Computed values

* La-Cd compound LaCd4 (I4/mmm): LDA lowest q = 0 optical phonon frequency ν_opt (minus sign if imaginary) 48.44 cm^-1
* hafnium titanium niobium nitride (HfTi3Nb2N6) (P4/mmm): LDA density of states within about 0.4 eV of the Fermi energy 0.430 states/eV per atom
* fluorite-type NiSi2: GGA-PBEsol heat of formation -0.44 eV per atom [experiment: formation enthalpy -94.2 kJ/mol (298 K)]
* C15 HfV2: WC density of states within about 0.2 eV of the Fermi energy 2.284 states/eV per atom
* cadmium oxide (CdO), atomically thin sheet: GGA-PBE ⟨dNN⟩ 2.243 Å, length of lattice vector a 4.476 Å, ⟨d⟩ from the Cd site to its 4 NNs 2.243 Å
* W4GaS8 (F-43m), -0.75% biaxial strain in the (001) plane: PET-OMAD-S (machine-learned potential) strain energy 1.097 meV atom⁻¹, half-trace of the in-plane stress tensor (compression negative) -1.372 GPa
* ZnNi2O4 spinel: LDA (remark: doubtful: the average over energy may be far from the value at the Fermi level itself, and can even change the other way) density of states within about 0.4 eV of the Fermi energy 0.591 states/eV per atom, spin polarization near the Fermi level 67.18 %
* barium titanium platinum oxide (Ba4Ti2PtO10) (Cmce): GGA-PBEsol atomic volume 14.6 Å³ per atom [experiment: volume 14.81 Å³/atom (diffraction)]